First-principles data

Q: What does MS-PBEl give for Heusler TiCo$_{2}$Al?
A: The density of states within about 0.4 eV of the Fermi energy is 0.342 states/eV per atom, the near-E$_{F}$ spin polarization is 93.75 % and the max. atomic spin moment m$_{s}$ is 0.774 Bohr magnetons.
Experimentally, TiCo2Al (Fm-3m) has an ordered moment of 0.35 μB (for Co).